Task: estimate the PBEsol+DMFT result for intermetallic RuRhCo (Pmm2, no. 25).
Answer: largest local d moment surviving at long times in the paramagnet 0.883 Bohr magnetons, maximum instantaneous local moment of a d shell 1.716 Bohr magnetons and quasiparticle mass enhancement 1/Z 1.795

Task: estimate the r²SCAN+D3(BJ) result for SO₃ (P2₁/c, no. 14) (biaxially strained by +1% in the (001) plane).
Answer: d_max from O to its first coordination shell 1.631 Å and out-of-plane strain ε⊥ for the (001) orientation -0.539 %

Task: estimate the PBEsol+DMFT result for Sc2IrCo (P4/mmm) (P4/mmm order with 67% unlike pairs).
Answer: calculated energy gap 0.00 eV

Task: estimate the DFT-LDA result for intermetallic Al₈Pb (I4/mmm, no. 139).
Answer: D(E) averaged from about 0.2 eV below to about 0.2 eV above EF 0.415 states/eV per atom

Q: What does PBEsol+SOC give for Y2PdMn3Sn4 (P-4m2)?
A: The magnetic moment is 1.09 Bohr magnetons per atom.

Task: estimate the TPSS result for SnTe₂ (tin telluride) (Pa3̄, no. 205) (initial space group Pbca).
Answer: relative energy (pyrite phase = 0) 0.000 meV/atom

Q: What does PBE0@PBE give for Mo₄SeTe₇ (P3m1, no. 156) (biaxially strained by -3.6% in the (0001) plane)?
A: The calculated energy gap is 1.63 eV.

Task: estimate the vdW-DF-C09 result for intermetallic Ti₅Co₆Cu (Immm, no. 71) (remark: doubtful: it includes the strain energy of another functional's geometry).
Answer: heat of formation -0.40 eV atom⁻¹

Task: estimate the SevenNet-l3i5+D3(BJ) (machine-learned potential) result for Zr₂TiS₄Se₂ (P3m1, no. 156) (+3% [112̄0] uniaxial strain, lateral dimensions fixed).
Answer: total energy per atom referenced to zero strain 6.739 meV/atom and stress along the uniaxial loading direction (positive for tension) 3.235 GPa

Q: What does HSE12+SOC give for intermetallic CuZnGa₂ (Cmcm, no. 63) (biaxially strained by -3% in the (010) plane)?
A: The calculated energy gap is 0.00 eV.

Q: What does r2SCAN meta-GGA give for intermetallic NbAg₈ (I4/mmm, no. 139)?
A: The volume per atom is 17.4 Å³/atom.

Task: estimate the GGA-PBEsol result for γ′-Ni3Al (Pm-3m) (+2% biaxial strain in the (001) plane).
Answer: calculated density 7.636 g/cc, mean nearest-neighbor separation 2.482 Å, distance from aluminum to the closest atom in its first coordination shell 2.482 Å, d_max from Al to its first coordination shell 2.538 Å and out-of-plane strain ε⊥ for the (001) orientation -2.603 %
In experiments on unstrained Ni3Al (Pm-3m), the density is 7.5 g/cm³.

Q: What does GGA-PBEsol give for intermetallic PtNi₄ (I4/mmm, no. 139)?
A: The magnetic moment is 0.54 Bohr magnetons per atom.

Q: What does r2SCAN meta-GGA give for HoSe (holmium selenide) (I4/mmm, no. 139)?
A: The volume per atom is 24.2 Å³/atom.
In the lab, HoSe (Fm-3m) shows a volume of 22.91 Å³/atom (diffraction).

Task: estimate the HSE06 hybrid DFT result for LaKSeTe (R3m) (on the lattice of LaTlSeTe).
Answer: calculated energy gap 2.38 eV

Task: estimate the r2SCAN meta-GGA result for MoCu (Pmma) (on the lattice of MoIr).
Answer: D(E) averaged from about 0.2 eV below to about 0.2 eV above EF 0.711 states/eV per atom and mean magnitude of the group velocity on the Fermi surface 3.971 10⁵ m/s

Q: What does rev-vdW-DF2 give for Bi₄S₃Te₃ (Cm, no. 8) (biaxially strained by +3% in the (0001) plane, cell otherwise fixed) (remark: doubtful: it relaxed to a cell whose proportions differ from the given one's by over 8%)?
A: The hole effective mass mh* harmonically averaged over directions is 0.382 m₀, the total energy per atom referenced to zero strain is 15.94 meV/atom and the average in-plane normal stress (+ tensile, − compressive) is 2.681 GPa.

Q: What does r²SCAN+rVV10 give for Zr₂Pt₂Te₃Se₅ (Pm, no. 6) (under uniaxial strain of +0.8% in the [010] direction)?
A: The D(E) averaged from about 0.4 eV below to about 0.4 eV above EF is 0.186 states/eV per atom, the total energy per atom referenced to zero strain is 0.534 meV/atom and the stress along the uniaxial loading direction (positive for tension) is 0.828 GPa.

Task: estimate the r2SCAN meta-GGA result for CdInBiTe (R3m) (on the lattice of CdInSbTe).
Answer: calculated energy gap 0.00 eV

Task: estimate the DFT-LDA result for Sn₃SSe₃Te₂ (P3m1, no. 156) (P3m1 ordering, 0% unlike pairs).
Answer: D(E) averaged from about 0.4 eV below to about 0.4 eV above EF 0.292 states/eV per atom

Task: estimate the r2SCAN meta-GGA result for BiVH₆ (bismuth vanadium hydride) (R3̄, no. 148).
Answer: heat of formation 0.44 eV atom⁻¹

Task: estimate the GGA-PBEsol result for Nb2Ga3 (Cmcm).
Answer: heat of formation -0.17 eV atom⁻¹

Q: What does HSE06 hybrid DFT give for Sn₂BiNbO₆ (tin bismuth niobium oxide) (R3, no. 146)?
A: The calculated lowest direct bandgap is 3.226 eV and the hole effective mass mh* harmonically averaged over directions is 0.575 m₀.

Task: estimate the HSE06 hybrid DFT result for Co (Fm3̄m, no. 225).
Answer: magnetic moment 1.82 Bohr magnetons per atom
As measured, Co (Fm-3m) has a saturation moment per atom of 1.7 μB (fcc, approximate value).